Computed values

Crystal  Space group  Theory  Volume [Å3/atom]  measured
ScK3Sb2  Ibam  r2SCAN+rVV10  39.2  -
GaNi16La2  R3m  r²SCAN  12.9  -
Tl2Bi2US6  C2/m  r2SCAN+rVV10  28.8  -
TaCuS2  P63/mmc  r²SCAN  17.7  -
Pa3Li4NaSe8  R-3m  r²SCAN  23.8  -
In3NiY3Ge2  P-62m  r²SCAN  21.6  -
BiAgNaCl5  C2/c  r2SCAN+rVV10  27.5  -
Pd2MgF8  C2/m  r²SCAN  12.3  -
Mo2NdCsO8  P-3m1  r²SCAN  22.4  -
RhAc4LiO8  Cmmm  r²SCAN  16.1  -
NbEu2Li3N4  C2/c  r²SCAN  13.8  -
Ru5Sc6Sb  Immm  r²SCAN  17.2  -
HfScSb  I4/mmm  r²SCAN  22.7  -
bcc neodymium  -  r²SCAN  35.9  Nd (P63/mmc): volume 34.18 Å³/atom (diffraction)
KAg2PuCl6  R-3  r2SCAN+rVV10  28.2  -
Ga2Pt2YBa  P-3m1  r²SCAN  23.2  -
ZrNiSb  P-6m2  r²SCAN  18.6  -
Cs4CdCl6  R-3c  r2SCAN+rVV10  35.1  -
C10H7F2MnO2  P-1  r2SCAN+rVV10  10.2  volume 10.77 Å³/atom (113 K, diffraction)
In2ZnBa6  P42/mnm  r²SCAN  43.8  -
PuNp3Tl4Te8  R-3m  r2SCAN+rVV10  35.7  -
La2Zn3Al  Fmmm  r²SCAN  23.6  -
Ga2PtNi3Y2  P3m1  r²SCAN  17.0  -
KAlO2 (potassium aluminate)  Fd-3m  r²SCAN  15.9  KAlO2 (Pbca): volume 14.35 Å³/atom (300 K, diffraction)